Crystal, Symmetry, Functional, Result, measured
tetragonal Mn13Na10P12, P-4m2, DFT-r2SCAN, ΔHf -0.68 eV atom⁻¹, -
LiBO2, P21/c, evGW0 from r²SCAN, evGW0 direct band gap 9.56 eV, optical gap = 7.56 eV (vacuum-UV transmission cutoff)